{"formula": "Ga4As3P", "sg": "P-43m", "xc": "LAK", "cell volume per atom [Å³ per atom]": 23.2}
{"formula": "w-BN", "sg": "P63mc", "xc": "PET-MAD-S 1.6 (machine-learned potential)", "cell volume per atom [Å³ per atom]": 5.9, "experiment": "BN (F-43m): volume = 5.91 Å³/atom (diffraction)"}
{"formula": "1T-NiTe2", "sg": "P-3m1", "xc": "PET-OMat-S (machine-learned potential)", "cell volume per atom [Å³ per atom]": 22.8, "experiment": "volume = 22.94 Å³/atom (diffraction)"}
{"formula": "chalcopyrite CuInTe2", "xc": "DFT (LDA)", "cell volume per atom [Å³ per atom]": 29.3, "experiment": "volume = 29.33 Å³/atom (diffraction)"}
{"formula": "SnPbGeSiO8", "sg": "P2", "xc": "SevenNet-l3i5 (machine-learned potential)", "cell volume per atom [Å³ per atom]": 10.9}
{"formula": "NiMoP2", "sg": "P63/mmc", "xc": "PET-OMat-S (machine-learned potential)", "cell volume per atom [Å³ per atom]": 13.5}
{"formula": "Sr2TiHfO6", "sg": "I4/m", "xc": "MACE-MPA-0 (machine-learned potential)", "cell volume per atom [Å³ per atom]": 13.1}
{"formula": "tetragonal BaZn2As2", "xc": "AM05", "cell volume per atom [Å³ per atom]": 22.3, "experiment": "BaZn2As2 (Pnma): volume = 23.19 Å³/atom (diffraction)"}
{"formula": "BiGaO3", "sg": "R3c", "xc": "MACE-MPA-0 (machine-learned potential)", "cell volume per atom [Å³ per atom]": 12.6}
{"formula": "K4HgAsP", "sg": "R3m", "xc": "PET-MAD-S 1.6 (machine-learned potential)", "cell volume per atom [Å³ per atom]": 36.8}
{"formula": "WMoSe4", "sg": "Pmmn", "xc": "PET-MAD-S 1.6+D3(BJ) (machine-learned potential)", "cell volume per atom [Å³ per atom]": 20.8}
{"formula": "BaScAlB2O7", "sg": "R3", "xc": "DFT-PBE", "cell volume per atom [Å³ per atom]": 16.5}
{"formula": "Ga2AlN3", "sg": "P3m1", "xc": "DFT-PBEsol", "cell volume per atom [Å³ per atom]": 11.1}
{"formula": "antifluorite Na2O", "xc": "DFT-r2SCAN", "cell volume per atom [Å³ per atom]": 14.0, "experiment": "volume = 14.25 Å³/atom (diffraction)"}
{"formula": "Bi3SbTe6", "sg": "Pm", "xc": "rev-vdW-DF2", "cell volume per atom [Å³ per atom]": 34.4}
{"formula": "Ba4Al2TaNbO12", "sg": "I4/mmm", "xc": "DFT-PBE", "cell volume per atom [Å³ per atom]": 13.1}
{"formula": "In3Ga2P3As2", "sg": "Cm", "xc": "PET-MAD-S 1.6 (machine-learned potential)", "cell volume per atom [Å³ per atom]": 24.5}
{"formula": "zinc-blende SiGe", "sg": "F-43m", "xc": "DFT-PBE", "cell volume per atom [Å³ per atom]": 21.9}
{"formula": "YP", "sg": "Fm-3m", "xc": "DFT-r2SCAN", "cell volume per atom [Å³ per atom]": 22.9, "experiment": "volume = 22.57 Å³/atom (diffraction)"}
{"formula": "Al3GaP4", "sg": "P-43m", "xc": "MS2", "cell volume per atom [Å³ per atom]": 20.6}
{"formula": "SrBiO2Br", "sg": "Cmcm", "xc": "DFT-PBE", "cell volume per atom [Å³ per atom]": 22.2, "experiment": "volume = 20.88 Å³/atom (diffraction)"}
{"formula": "TaIrS4", "sg": "Pmn21", "xc": "PET-OMat-S+D3(BJ) (machine-learned potential)", "cell volume per atom [Å³ per atom]": 18.6}
{"formula": "Mg5Al2Zn", "sg": "Amm2", "xc": "SevenNet-l3i5 (machine-learned potential)", "cell volume per atom [Å³ per atom]": 19.9}
{"formula": "MgBe5B4O12", "sg": "P2/m", "xc": "DFT-PBEsol", "cell volume per atom [Å³ per atom]": 7.3}
{"formula": "BiSbTe3", "sg": "R3m", "xc": "PBE+D3(BJ)", "cell volume per atom [Å³ per atom]": 32.3}
{"formula": "C40 TaSi2", "sg": "P6222", "xc": "PET-MAD-S 1.6 (machine-learned potential)", "cell volume per atom [Å³ per atom]": 14.2, "experiment": "volume = 14.47 Å³/atom (diffraction)"}
{"formula": "C5Si3", "sg": "P3m1", "xc": "SevenNet-0 (machine-learned potential)", "cell volume per atom [Å³ per atom]": 9.1}
{"formula": "NbNO", "sg": "I41md", "xc": "SevenNet-l3i5 (machine-learned potential)", "cell volume per atom [Å³ per atom]": 13.6, "experiment": "NbNO (P21/c): volume = 10.65 Å³/atom (diffraction)"}
{"formula": "Cd10SeSTe8", "sg": "Pm", "xc": "PET-OMAD-S (machine-learned potential)", "cell volume per atom [Å³ per atom]": 32.6}
{"formula": "TaNbC2", "sg": "P4/mmm", "xc": "DFT-PBEsol", "cell volume per atom [Å³ per atom]": 11.0}
{"formula": "Au2AgSn", "sg": "P-6m2", "xc": "MACE-MPA-0 (machine-learned potential)", "cell volume per atom [Å³ per atom]": 22.7}
{"formula": "Hg2As3I", "sg": "C2/c", "xc": "DFT-PBE", "cell volume per atom [Å³ per atom]": 28.5}